Simulation summary

With LDA, we obtain for the Pd-Ag-Zn compound Pd2AgZn [Fm-3m, #225] (under 8 GPa pressure) a calculated bandgap of 0.00 eV.

Calculations on ilmenite-type MnNiO3 ((0001) in-plane biaxial strain of -2%) with ωB97X yield a calculated bandgap of 8.36 eV. In the lab, MnNiO3 (rhombohedral, R-3) shows a band gap of 2.2 eV (nanostructure, UV-visible absorption).

With GW (G0W0 from HSE06), we obtain for calcium indium titanium oxide (CaIn2TiO6) [R3, #146] a calculated bandgap of 4.76 eV.

Calculations on rubidium scandium indium bromide (Rb2ScInBr6) [R-3, #148] with DD-RSH-CAM+SOC yield a calculated bandgap of 4.56 eV.

With HSE06, we obtain for Cu2ZnSiS4 [Pmn21] a calculated bandgap of 2.72 eV. Experiment gives Cu2ZnSiS4 (Pmn21) a band gap of 3.04 eV (orthorhombic, wurtzite-derived).

With HSE06, we obtain for rubidium silver iodide (Rb3AgI4) [Cmmm, #65] a calculated bandgap of 3.63 eV.

Calculations on chalcopyrite CdGeP2 [I-42d, #122] ((110) in-plane biaxial strain of -2%) with HSE06 yield a calculated bandgap of 1.80 eV. In the lab, unstrained CdGeP2 (chalcopyrite, I-42d) shows a band gap of 1.8 eV (298 K).

With DD-RSH-CAM, we obtain for thortveitite-type Sc2Ge2O7 ((100) plane strained biaxially by +3%, remaining dimensions unchanged) a calculated bandgap of 7.63 eV.

Calculations on ScAgAu [I4mm] with LDA+SOC yield a calculated bandgap of 0.00 eV.

With GW (G0W0 from HSE06), we obtain for Mg2Cd2SeTe3 [Fmm2] a calculated bandgap of 2.69 eV.

Calculations on cubic InN with r2SCANh yield a calculated bandgap of 0.48 eV. As measured, InN (F-43m) has a band gap of 0.61 eV (zincblende, direct).

With r2SCAN+D3(BJ), we obtain for Bi2O2Te [I4/mmm, #139] a calculated bandgap of 0.18 eV.

Calculations on Hf3NbC2Si2 [P3m1, #156] with HSE06 yield a calculated bandgap of 0.00 eV.

Calculations on the Au-Ag-Sn compound AuAg4Sn [C2/m, #12] with GGA-PBEsol yield a calculated bandgap of 0.00 eV.

Calculations on KAg2SbSe4 [I-42m, #121] with r²SCAN yield a calculated bandgap of 0.28 eV.

With HSE06, we obtain for the Fe-Al compound Fe7Al2 [P-3m1, #164] (under 3 GPa pressure) a calculated bandgap of 0.00 eV.

Calculations on B1 HfC (uniaxially strained by +0.5% along [110]) with revTPSS yield a calculated bandgap of 0.00 eV.

With GGA-PBEsol, we obtain for the W-Pd-Zn compound WPd6Zn [P4/mmm, #123] a calculated bandgap of 0.00 eV.

With WC, we obtain for Ba4SeSH4 [Cmmm] a calculated bandgap of 2.07 eV.

With HSE06, we obtain for the Co-Zn-Pb compound Co2ZnPb [Immm, #71] a calculated bandgap of 0.00 eV.

Calculations on TiRhCu [C2/c] (+3% biaxial strain in the (010) plane) with HSE06 yield a calculated bandgap of 0.00 eV.

With HISS, we obtain for the Ni-In-Sn compound Ni4In5Sn3 [P-43m, #215] a calculated bandgap of 0.00 eV.

Calculations on the Zr-Zn-Al-In compound ZrZnAlIn [Pmmm, #47] with LDA yield a calculated bandgap of 0.00 eV.

With HSE06, we obtain for vanadium selenide (VSe2) [Pbca, #61] (remark: doubtful: it relaxed to a cell whose proportions differ from the given one's by over 8%) a calculated bandgap of 0.00 eV.

Calculations on Ti [Ibam] with HSE06 yield a calculated bandgap of 0.00 eV. When Ti (P63/mmc) is measured, the band gap is 0 eV (a metal, no gap).

With GGA-PBEsol, we obtain for RbNaMgO2 [C2/c] a calculated bandgap of 2.69 eV.

Calculations on the Zr-Pt-Pd-In compound ZrPtPdIn [Imm2, #44] with GGA-PBEsol yield a calculated bandgap of 0.00 eV.

Calculations on indium aluminum nitride (In5AlN6) [P3m1, #156] with HSE06 yield a calculated bandgap of 1.04 eV.

With HSE06, we obtain for indium bismuth oxide (InBiO2) [P6_3/mmc, #194] a calculated bandgap of 0.00 eV.

With HSE06, we obtain for rutile GeO2 (uniaxially strained by +2% along [110]) a calculated bandgap of 3.65 eV. In experiments on unstrained GeO2 (rutile, P42/mnm), the band gap is 4.68 eV.

With HSE06, we obtain for indium gallium phosphide (InGa4P5) [I-4, #82] a calculated bandgap of 2.32 eV.

Calculations on tetrataenite (NiFe) ((110) in-plane biaxial strain of +1%) with r²SCAN yield a calculated bandgap of 0.00 eV.